crystal	symmetry	case	expt.	theory	volume [Å³ per atom]
cubic BaTiO3	Pm-3m	-	volume = 12.89 Å³/atom (diffraction)	BLYP	13
In2TeS	Fmmm	+2% biaxial strain in the (100) plane	-	DFT (r2SCAN)	31